{"formula": "rhombohedral SrNi2Si", "sg": "No. 166", "xc": "DFT-LDA", "lowest optical-branch frequency at the BZ center (negative for an imaginary mode) [cm⁻¹]": 85.06}
{"formula": "rhombohedral Sb3Ga2As5", "sg": "No. 160", "xc": "HSE06 hybrid DFT", "computed E_gap [eV]": 0.00}
{"formula": "tetragonal SrHN", "sg": "No. 107", "xc": "PBEsol+D3(BJ)", "remark": "doubtful: it includes the strain energy of another functional's geometry", "ΔEf [eV atom⁻¹]": -0.85}
{"formula": "trigonal HfZrS4", "sg": "No. 164", "case": "superlattice period 1 + 1", "xc": "rev-vdW-DF2", "directionally averaged lattice thermal conductivity κL at 300 K [W/m·K]": 10.46, "κL (⊥ c, 300 K) [W/m·K]": 14.86, "isotropic average of the lattice thermal conductivity tensor at 300 K in the absence of isotopic disorder [W/m·K]": 10.60}
{"formula": "rhombohedral Ba2RhCu2", "sg": "No. 166", "xc": "r2SCAN+SOC", "average DOS within approximately ±0.2 eV of the Fermi level [states/eV per atom]": 0.739}
{"formula": "orthorhombic MgCd2SSe2", "sg": "No. 71", "xc": "DFT-LDA", "volume [Å³/atom]": 20.6}
{"formula": "tetragonal Sc2CuAuC", "sg": "No. 123", "case": "under 4 GPa pressure", "xc": "DFT-LDA", "average DOS within approximately ±0.2 eV of the Fermi level [states/eV per atom]": 0.560}
{"formula": "antiperovskite Cr3PtN", "xc": "r2SCAN meta-GGA", "remark": "not the ground state; doubtful", "volume [Å³/atom]": 11.0}
{"formula": "NbWTiC3", "sg": "Amm2", "xc": "r2SCAN meta-GGA", "ΔEf [eV atom⁻¹]": -0.21}
{"formula": "AgCu2VSe4", "sg": "P-42m", "xc": "TM", "hole effective mass (harmonic mean over directions) [m_e]": 0.602}
{"formula": "L12 Ni3Fe", "sg": "Pm-3m", "xc": "DFT (PBEsol)", "remark": "without LO-TO splitting", "highest-frequency Γ mode without LO–TO splitting [cm⁻¹]": 288}
{"formula": "alpha-Ti", "sg": "No. 194", "case": "biaxially strained by +2.4% in the (10-10) plane", "xc": "PET-MAD-S 1.6 (machine-learned potential)", "volume [Å³/atom]": 17.9, "observed": "unstrained Ti (P63/mmc): volume = 17.64 Å³/atom (diffraction)"}